At the GGA-PBE level, ordered Hf0.5Ti0.5O2 (Pc) (+3.6% uniaxial strain along [010]) shows a calculated electronic band gap of 2.82 eV. When Hf0.5Ti0.5O2 (orthorhombic, Pbcn) is measured, the optical gap is 3.42 eV (film, as deposited, indirect allowed transition, XPS Hf:Ti 0.48:0.52, optical absorption).
At the GGA-PBE level, Ba2BiTaO6 (P4/mmm) (at 4 GPa) shows a calculated electronic band gap of 0.00 eV. When Ba2BiTaO6 (R-3) is measured, the band gap is 3.2 eV (film, 40 nm, optical absorption).
According to PBE0, ordered Sn0.5Ge0.5S0.25Se0.75 (Pm) (+1.6% biaxial strain in the (001) plane) (remark: doubtful: the k-points may have missed a band edge, or a crossing of bands) has a calculated electronic band gap of 1.77 eV.
According to r²SCAN, B1 BrRb has a calculated electronic band gap of 4.89 eV. In experiments on it, the band gap is 7.2 eV (NaCl structure).
According to GGA-PBE, Cs2CuF4 (I4/mmm) (on the lattice of Cs2AgF4) has a calculated electronic band gap of 0.00 eV.
According to HSE06+D3(BJ), MgO2Sn (P4mm) has a calculated electronic band gap of 2.27 eV.
At the r²SCAN+D4 level, Cd4Sb2Se (P-6m2) shows a calculated electronic band gap of 0.00 eV.
At the GGA-PBEsol level, ordered Ba0.25Ca0.75O (C2/m) shows a calculated electronic band gap of 2.95 eV.
According to HSE06@PBE, ZnSiN2 (P3m1) (+1% biaxial strain in the (11-20) plane) has a calculated electronic band gap of 1.94 eV.
At the r²SCAN level, a 2D sheet of PtSe4Sn shows a calculated electronic band gap of 1.05 eV.
At the HSE level, HfZr2TiO8 (I-42m) shows a calculated electronic band gap of 5.18 eV.
At the GGA-PBEsol level, BrNTi2 (P-6m2) (+2% biaxial strain in the (0001) plane) shows a calculated electronic band gap of 0.00 eV.
According to DFT-LDA, Mn3O8V (R-3m) (+0.75% uniaxial strain along [11-20]) has a calculated electronic band gap of 0.00 eV.
At the GGA-PBEsol level, AgORb (P4/nmm) shows a calculated electronic band gap of 0.50 eV.
According to PBE0@PBE, O6Pb2SbTa (Amm2) has a calculated electronic band gap of 1.80 eV.
At the GLLB-SC level, BiLi2NbO6 (R-3) (+1.5% uniaxial strain along [0001]) shows a calculated electronic band gap of 3.01 eV.
At the HSE06@PBE level, Ba2YNbO6 (Fm-3m) (-2% biaxial strain in the (111) plane) shows a calculated electronic band gap of 4.84 eV. When unstrained Ba2YNbO6 (Fm-3m) is measured, the band gap is 3.8 eV (powder, diffuse reflectance).
According to GGA-PBEsol, Co2YSi2 (I4/mmm) has a calculated electronic band gap of 0.00 eV.
According to LAK, a 2D sheet of PbSe (-2% biaxial strain in its plane) has a calculated electronic band gap of 1.75 eV.
At the r²SCAN+rVV10 level, AlB3P4 (Imm2) shows a calculated electronic band gap of 0.24 eV.
According to rev-vdW-DF2, CdS2Sn (P4mm) (at 0.5 GPa) has a calculated electronic band gap of 0.00 eV.
According to PBE+D3, Ba3Cd2As4 (C2/m) (-3.6% uniaxial strain along [010], other dimensions held) has a calculated electronic band gap of 0.00 eV.
According to PBE+U, Cd2O4SnZn (Pmm2) has a calculated electronic band gap of 0.83 eV.
According to HSE06@PBE, a sheet of As2Se3 (+0.8% uniaxial strain along a shortest lattice vector) has a calculated electronic band gap of 2.20 eV.